Q: What does r2SCAN meta-GGA give for ScZrMnCo3 (R3m, #160)?
A: The density is 7.15 g/cm³, the energy above competing phases is 45 meV/atom, the cohesive energy is 4.76 eV/atom and the states at Fermi level is 0.68 per eV per atom.

Q: What does r2SCAN meta-GGA give for the (10-12) face of CoRu3 (P-6m2, #187)?
A: The surface energy is 2.9 J/m2.

Task: estimate the r2SCAN meta-GGA result for InSn7 (P-43m, #215).
Answer: density 5.54 g/cm³, energy above competing phases 33 meV/atom, cohesive energy 3.08 eV/atom and states at Fermi level 0.35 per eV per atom

Task: estimate the r2SCAN+U result for the (11-23) face of α-FeF3.
Answer: surface energy 0.8 J/m2

Task: estimate the r2SCAN meta-GGA result for the (112) face of Yb5Si3 (I4/mcm, #140).
Answer: surface energy 1.0 J/m2

Task: estimate the r2SCAN+rVV10 result for Zr5Sn3 (P63/mcm, #193).
Answer: bulk modulus 114 GPa

Task: estimate the r2SCAN meta-GGA result for Hf27C18N9H (P3m1, #156) (without spin polarization).
Answer: volume 12 Å³/atom

Task: estimate the r2SCAN meta-GGA result for half-Heusler ZrPdSn.
Answer: volume 21 Å³/atom
In the lab, ZrPdSn (F-43m) shows a volume of 21.05 Å³/atom (diffraction).

Task: estimate the a search for surface states (r2SCAN+rVV10) result for InSbTe (Pnma, #62) (face: (1 0 1)).
Answer: calculated gap at the face 0.50 eV

Q: What does r2SCAN meta-GGA give for NiRhGe2 (P21/m, #11)?
A: The density is 8.86 g/cm³, the energy above competing phases is 3 meV/atom, the cohesive energy is 4.87 eV/atom and the states at Fermi level is 0.30 per eV per atom.

Q: What does DFT (PBEsol) give for the (11-23) face of Ta5N6 (P63/mcm, #193)?
A: The surface energy is 2.4 J/m2.

Task: estimate the RPBE result for the (112) surface of ZrCuGe2 (P4/nmm).
Answer: adsorption energy of whole CO2 in RPBE -0.15 eV

Q: What does r2SCAN+rVV10 give for LiSrIn4 (Cmcm, #63)?
A: The formation energy is -0.4 eV/atom.

Task: estimate the r2SCAN meta-GGA result for the (221) face of Zr8N5 (C2/m, #12).
Answer: surface energy 1.9 J/m2

Task: estimate the r2SCAN meta-GGA result for Cs2Ag3Bi2 (R-3m, #166).
Answer: volume 46 Å³/atom

Q: What does r2SCAN meta-GGA give for TaPd4Au4 (I4/mmm)?
A: The density is 15.87 g/cm³, the energy above competing phases is 4 meV/atom, the cohesive energy is 4.49 eV/atom and the states at Fermi level is 0.31 per eV per atom.

Q: What does the study of adsorption in HSE06+D4 (starting from r2SCAN's structures) give for the (111) face of Zr4Ir2N (Fd-3m, #227)?
A: The adsorption energy of H by HSE06+D4 is -1.30 eV.

Task: estimate the r2SCAN meta-GGA result for LaZrSb (I4/mmm, #139).
Answer: bulk modulus 72 GPa

Q: What does HSEsol give for ZrNbO4F (Cc, #9)?
A: The calculated band gap is 4.7 eV.

Task: estimate the a search for surface states (r2SCAN) result for MgCd3O4 (P-43m, #215).
Answer: calculated reach of empty surface states into the gap 0.00 eV, calculated reach of filled surface states into the gap 0.26 eV and calculated part of the gap that surface states fill 0.26 eV

Task: estimate the r2SCAN+rVV10 result for Ba2Bi (I4/mmm, #139).
Answer: magnetic moment 0.0 μB/atom

Task: estimate the r2SCAN meta-GGA result for orthorhombic SrIrO3.
Answer: density 8.85 g/cm³, energy above competing phases 50 meV/atom, cohesive energy 5.28 eV/atom and states at Fermi level 0.40 per eV per atom

Q: What does r2SCAN meta-GGA give for MgTe2O5 (Pbcn, #60)?
A: The volume is 15 Å³/atom.
Experimentally, it has a volume of 14.44 Å³/atom (295 K, diffraction).

Task: estimate the r2SCAN+rVV10 result for LiCaN (Pnma).
Answer: elongation of the equilibrium shape 1.087, flatness of the equilibrium shape 1.04, share of the equilibrium shape on its main form of face 51 %, mean surface energy of the equilibrium shape 0.95 J/m², formation energy of a 5 nm particle -0.698 eV per atom and sphericity of the equilibrium shape 0.88

Q: What does HSE06 hybrid DFT give for Mg3HgO4 (Pmn21, #31)?
A: The calculated band gap is 2.6 eV.

Task: estimate the r2SCAN meta-GGA result for Ca7MgZr12O32 (Cm, #8) (without spin polarization).
Answer: formation energy -3.5 eV/atom

Q: What does DD-RSH-CAM with spin-orbit coupling give for Ba2Ag2HfSe5 (C2/m)?
A: The calculated excess of the least direct gap over the band gap by DD-RSH-CAM is 0.43 eV.

Task: estimate the the study of doping limits (r2SCAN+rVV10, against HSE06's band edges) result for Ag2CdSiS4 (Pc, #7).
Answer: p-type doping limit above the valence-band top 0.48 eV, n-type doping limit below the conduction-band bottom 1.02 eV and lower doping limit 0.48 eV

Q: What does r2SCAN+rVV10 give for the (20-1) face of InV2O6 (C2/m, #12) (remark: perhaps lowered by a distortion)?
A: The surface energy is 1.1 J/m2.

Q: What does r2SCAN meta-GGA give for CaRhGe (P4/nmm, #129)?
A: The formation energy is -0.8 eV/atom.

Task: estimate the r2SCAN+rVV10 result for AgBi15Ge16Te48 (C2) (remark: the magnetic order is undecided).
Answer: magnetic moment 0.0 μB/atom

Q: What does r2SCAN meta-GGA give for FeCoB2 (P21/m, #11)?
A: The density is 7.25 g/cm³, the energy above competing phases is 39 meV/atom, the cohesive energy is 5.66 eV/atom and the states at Fermi level is 0.46 per eV per atom.